First-principles data

[GGA-PBE] rocksalt MgSe (space group Fm-3m): bulk modulus B = 61 GPa [experimental value: bulk modulus 62.8 GPa (powder, energy-dispersive X-ray diffraction under pressure)]
[PET-OMat-S+D3(BJ) (machine-learned potential)] monoclinic Ga3Se2S (space group Cm): bulk modulus B = 32 GPa
[MACE-MPA-0 (machine-learned potential)] tetragonal Pd3Ni3Mn2N2 (space group P4mm): bulk modulus B = 159 GPa
[PBE+D3(BJ)] rhombohedral MoAsBr (space group R3m): bulk modulus B = 57 GPa
[PET-OMAD-S (machine-learned potential)] trigonal ZnHg5Te6 (space group P31m): bulk modulus B = 43 GPa
[revPBE] β-HgS: bulk modulus B = 45 GPa [experimental value: HgS (phase not stated): bulk modulus 68.6 GPa]
[PET-MAD-S 1.6 (machine-learned potential)] ZrTi2Zn2Sn2 (space group Fmmm): bulk modulus B = 104 GPa
[MACE-MPA-0 (machine-learned potential)] B2 MnRh: bulk modulus B = 192 GPa
[PET-OMat-S (machine-learned potential)] CoH (space group Fm-3m): bulk modulus B = 204 GPa
[PET-MAD-S 1.6 (machine-learned potential)] tetragonal VNbC2 (space group P4/mmm): bulk modulus B = 253 GPa
[SevenNet-0 (machine-learned potential)] monoclinic CdAl2Se2Te2 (space group C2): bulk modulus B = 27 GPa
[PW91] body-centered cubic Ta: bulk modulus B = 204 GPa [experimental value: bulk modulus 194.2 GPa (shock wave)]